Calculated properties

1. Li6S2Se (I4/mmm), +1.5% biaxial strain in the (001) plane: MN12-SX computed smallest valence-to-conduction band gap at the same k-point 4.203 eV
2. MgZnSe2 (P-4m2), at 2 GPa: WC computed smallest valence-to-conduction band gap at the same k-point 1.813 eV
3. monoclinic bismuth(III) telluride (Bi2Te3) (C2/m, #12): HSE06+D3(BJ) computed smallest valence-to-conduction band gap at the same k-point 0.687 eV [measured: Bi2Te3 (R-3m): smallest direct gap 0.18 eV]
4. Cu2InGaSe2S2 (Fmm2): WC (remark: doubtful: the gap is so narrow that the bands may be crossed or inverted) computed smallest valence-to-conduction band gap at the same k-point 0.035 eV [measured: Cu2InGaSe2S2 (alloy, I-42d): band gap 1.56 eV (nanostructure, 295 K, optical absorption)]
5. orthorhombic CdLi2GeSe2Te2 (Fmm2, #42): SCAN computed smallest valence-to-conduction band gap at the same k-point 0.862 eV
6. Ra3SrO4 (Cmmm): WC computed smallest valence-to-conduction band gap at the same k-point 1.732 eV
7. orthorhombic CsH2I (Pmmn, #59), +2.4% biaxial strain in the (001) plane, other dimensions held: hybrid DFT (HSE06) computed smallest valence-to-conduction band gap at the same k-point 5.466 eV
8. Sr3Ca3SnS8 (R-3m), +1.5% uniaxial strain along [11-20]: r²SCAN+D3(BJ)-ATM computed smallest valence-to-conduction band gap at the same k-point 1.463 eV